* Gd2BiO2 (space group I4/mmm), +1.5% shear strain between [001] and [100]: HSE06 calculated bandgap 0.00 eV
* Sn5Hg2Se3Te4 (space group Imm2): PBEsol ρ 7.368 g/cm3, ⟨d_NN⟩ 2.943 Å, lattice constant a 4.295 Å, b-axis lattice constant 6.010 Å, length of lattice vector c 30.42 Å, ⟨d_NN⟩ (Hg site, 6-fold coordination) 3.041 Å
* BaNa6Sb (space group R-3m): PBEsol electronic density of states near the Fermi level (within about 0.2 eV) 0.566 states/eV per atom
* Zr3O (space group P6322), -0.5% biaxial strain in the (0001) plane: SevenNet-l3i5 (machine-learned potential) volume 18.1 Å³/atom; vs experiment: unstrained Zr3O (R-3c): volume 17.83 Å³/atom (diffraction)